Sr2TiN2Br2 (I4/mmm), at 5 GPa by GW (G0W0 from PBE) -> calculated E$_{g}$ 0.90 eV
Zn$_{2}$SeTe (P$\bar{4}$m2, No. 115) by GW (G0W0 from PBE) -> calculated E$_{g}$ 1.44 eV [experimental value: ZnSe0.5Te0.5 (alloy, F-43m): band gap = 2.12 eV]
In$_{4}$GaP$_{2}$As$_{3}$ (R3m, No. 160), (11$\bar{2}$0) biaxial strain, ε = -0.5% by DFT-PBEsol -> calculated E$_{g}$ 0.00 eV
Pt$_{4}$SiGe$_{3}$ (Pm, No. 6), (001) biaxial strain, ε = -2.4% by DFT-PBEsol -> calculated E$_{g}$ 0.00 eV
ZnGeO$_{2}$ (Cmc2$_{1}$, No. 36), external pressure of 3 GPa by HSE06@PBE (remark: doubtful: the step to a band edge, which was taken from another method's bands, may not hold here) -> calculated E$_{g}$ 2.55 eV
HfTi2N3 (I4/mmm) by DFT (LDA) -> calculated E$_{g}$ 0.00 eV
TaW2S5Se, sheet by DFT-PBE -> calculated E$_{g}$ 0.00 eV
LiH (Fm$\bar{3}$m, No. 225), +2% uniaxial deformation along [111] by GW (G0W0 from PBEsol) -> calculated E$_{g}$ 4.74 eV
LiVS$_{2}$ (P$\bar{3}$m1, No. 164) by rev-vdW-DF2 -> calculated E$_{g}$ 0.00 eV
eta-Cu2In (P63/mmc), on the lattice of Ni2In by DFT-PBE -> calculated E$_{g}$ 0.00 eV
NaAs (P2$_{1}$2$_{1}$2$_{1}$, No. 19), external pressure of 1 GPa by PBE0@PBE (remark: doubtful: the cell may not be fully relaxed) -> calculated E$_{g}$ 1.74 eV
FeOCl-type ZrNBr by PBE+D3(BJ) -> calculated E$_{g}$ 1.81 eV
ReAg$_{2}$Cl$_{6}$ (R$\bar{3}$, No. 148), (0001) biaxial strain, ε = -2.4% by HSE06@PBE -> calculated E$_{g}$ 2.22 eV
wurtzite AlAs by HSE06@PBE -> calculated E$_{g}$ 2.38 eV [experimental value: AlAs (F-43m): band gap = 2.16 eV]
Zr$_{3}$HfO$_{8}$ (P4/mmm, No. 123), external pressure of 6 GPa by HSE06@PBE -> calculated E$_{g}$ 5.43 eV
Ba (Im-3m) by PW91 -> calculated E$_{g}$ 0.00 eV [experimental value: band gap = 0 eV (a metal, no gap)]
In$_{2}$AlAs$_{3}$ (Cc, No. 9), (010) biaxial strain, ε = -2% by HSE06@PBE -> calculated E$_{g}$ 1.09 eV
defect chalcopyrite ZnGa$_{2}$Se$_{4}$ (I$\bar{4}$, No. 82), shear strain of +2.25% between the [110] and [001] directions by DFT-PBE -> calculated E$_{g}$ 1.46 eV [experimental value: unstrained ZnGa2Se4 (defect chalcopyrite, I-4): band gap = 2.2 eV (298 K, approximate)]
CsLiH$_{4}$SO$_{5}$ (Cm, No. 8) by DFT (LDA) -> calculated E$_{g}$ 4.17 eV
HfTe$_{2}$ (Pa$\bar{3}$, No. 205) by rSCAN -> calculated E$_{g}$ 0.00 eV
La (Im-3m), at 1 GPa by SCAN -> calculated E$_{g}$ 0.00 eV [experimental value: La (γ, Im-3m) at ambient pressure: band gap = 0 eV (metallic, no gap)]
In$_{2}$GaAlN$_{4}$ (Cm, No. 8) by r²SCAN+D3(BJ) -> calculated E$_{g}$ 1.12 eV
GeF2 (Pnma) by HSE06@PBE -> calculated E$_{g}$ 5.08 eV
Pt$_{2}$MnGa (Fm$\bar{3}$m, No. 225), lattice fixed to that of Co$_{2}$MnGa by DFT-r2SCAN -> calculated E$_{g}$ 0.00 eV